Computed values

[HISS] Cd₅Se₂Te₃ (Imm2, #44), (100)-oriented surface, 9.0 Å thick: calculated smallest direct gap = 2.483 eV
[r²SCAN+SOC] MgY₂Se₃ (I4/mmm, #139): calculated band gap = 0.00 eV
[r2SCAN meta-GGA] InNH₅OF₄ (P-1, #2), neutral v(H) (site 2 of 5), supercell of 24 atoms (remark: doubtful): average outward displacement of the defect's nearest neighbors = 0.220 angstrom, maximum host-atom displacement Δr_max = 0.253 angstrom
[DFT (PBEsol)] Ba₂CuGeSi₂ (Fmmm, #69), neutral v(Ba) (next to 2 Cu, 2 Ge and 8 Si), supercell of 24 atoms: DOS within ~0.4 eV of EF = 0.426 states/eV per atom
[HSE06 hybrid DFT] AgCu₂Cl₄ (P-42m, #111), Zn(Cu), 1 in every 8 substituted (remark: doubtful: the cells may be in different spin or electronic states, so their differences needn't come from the stated change): DOS within ~0.4 eV of EF = 0.133 states/eV per atom, spin polarisation near the Fermi level = -74.73 %, largest local magnetic moment (spin contribution) = 0.584 μB
[DFT (PBEsol)] Ti₃TaC₂N₂ (R-3m, #166), vanadium-for-Ta substitution, 1 in every 4 substituted: DOS within ~0.4 eV of EF = 0.377 states/eV per atom
[HSE06 hybrid DFT] Al₂PSb (Cm, #8), As(Sb) (site 1 of 3), with 16.7% arsenic: a-axis length = 13.53 angstrom, unit-cell edge length b = 4.082 angstrom, length of lattice vector c = 11.54 angstrom, ⟨dNN⟩ (dopant site, 4-fold coordination) = 2.463 angstrom, lattice volume change on a per-atom basis = -2.093 %
[optB88-vdW] InGaS3 (P61), Ru substituting for In, 1 in 6 (remark: doubtful: the moment doesn't fit the electron count, so bands are partly filled on this k-mesh): calculated widest band gap in the vicinity of the Fermi level = 0.340 eV, calculated energy separation between the highest filled and lowest empty states = 0.000 eV; vs experiment: undoped InGaS3 (P61): band gap = 2.73 eV (imaging spectroscopic ellipsometry)
[HISS] RhPt₂ (I4₁/amd, #141), (001)-oriented surface, 17.4 Å thick: calculated band gap = 0.00 eV
[HSE06 hybrid DFT] La₂CoNiN (P4/mmm, #123): calculated band gap = 0.00 eV
[r2SCAN meta-GGA] TiPt2Zn2 (C2/m), (110) surface, 9.8 Å film: surface energy per unit area = 2.05 J/m2
[PBEsol+DMFT] Pt5Ni4 (I4/mmm): calculated band gap = 0.00 eV